[HSE] O6Ti2V (100) surface [#58], film thickness 4.7 Å: computed energy gap = 2.18 eV
[HSE] SrGa2Te4 [Cccm]: computed energy gap = 1.19 eV; vs experimental value: SrGa2Te4 (I4/mcm): band gap = 0.93 eV (powder, 295 K, diffuse reflectance)
[LDA] As2Pd8Pt (110) surface [#12], film thickness 3.8 Å: computed energy gap = 0.00 eV
[GGA-PBEsol] NaCdAs [F-43m], (110) surface, 9.2 Å film: computed energy gap = 0.26 eV
[HSE] BiC2Pb3Sc8 [#38]: computed energy gap = 0.00 eV
[HSE12s] PtTa (101) surface [#123], film thickness 4.6 Å: computed energy gap = 0.00 eV; vs experimental value: bulk PtTa (phase not stated): band gap = 0 eV (a metal, no gap)
[HSE] Ag2CaMg4 (001) surface [#136], film thickness 11.3 Å: computed energy gap = 0.00 eV
[HSE] V4Co3Os [Im-3m]: computed energy gap = 0.00 eV
[mTASK] Rb4AlIn3Bi4H4 [P3m1]: computed energy gap = 0.94 eV
[LDA] Br2Cl4Cs2Ir (100) surface [#139], film thickness 11.1 Å: computed energy gap = 0.00 eV
[BEEF-vdW] Ag3Al4Cu2 [#42]: computed energy gap = 0.00 eV
[r²SCAN+SOC] Ca2IrRhZn4 [#38]: computed energy gap = 0.00 eV
[HSE] NiPdSnTi (110) surface [#216], film thickness 8.8 Å: computed energy gap = 0.00 eV
[PBE0] Al3As2Ga3NP3 [#6]: computed energy gap = 1.41 eV
[HSE] BaLa4 (101) surface [#139], film thickness 11.0 Å: computed energy gap = 0.00 eV
[TM] Au2Sb [#194]: computed energy gap = 0.00 eV
[GGA-PBEsol] CaAu2Al [R-3m], (11-20) surface, 6.7 Å film: computed energy gap = 0.00 eV
[HSE] BaO3 [Aea2], (010) surface, 10.7 Å film: computed energy gap = 4.30 eV
[r²SCAN] ZrO2 [C2/m], (110) surface, 9.0 Å film: computed energy gap = 4.66 eV; vs experimental value: bulk ZrO2 (phase not stated): band gap = 5.8 eV
[HSE] La3Mo2N6W [#12]: computed energy gap = 0.00 eV
[HISS] Mg2ScPd2 [P-3m1], (10-11) surface, 12.7 Å film: computed energy gap = 0.00 eV
[HSE] tungsten mononitride (110) surface [#221], film thickness 9.6 Å: computed energy gap = 0.00 eV
[r²SCAN] Hf2Nb3TiC6 [C2/m], (110) surface, 9.0 Å film: computed energy gap = 0.00 eV
[HSE] Cs2SnBr3ClI2 [Fmm2]: computed energy gap = 2.07 eV
[HSE] As3In5Sb2 (100) surface [#12], film thickness 9.3 Å: computed energy gap = 0.00 eV; vs experimental value: InAs0.6Sb0.4 (random alloy without CuPt ordering, F-43m): band gap = 0.12 eV (film, 13 K, photoluminescence)
[HSE] KO6ScTi2 [#15]: computed energy gap = 5.07 eV
[HSE] NiPt2Si4 (11-20) surface [#166], film thickness 9.4 Å: computed energy gap = 0.00 eV
[HSE] IrF4 [Fdd2], (100) surface, 11.7 Å film: computed energy gap = 0.73 eV
[HSE06+D3(BJ)] Te4VZr [#10], free-standing 2D crystal, 2 ML: computed energy gap = 0.00 eV
[HSE] In7La4Li2MgPt2 [#1]: computed energy gap = 0.00 eV
[HSE] Cd5SSe2Te2 [Cm], (010) surface, 6.6 Å film: computed energy gap = 2.28 eV
[HISS+SOC] OSr2Te (110) surface [#63], film thickness 16.2 Å: computed energy gap = 2.56 eV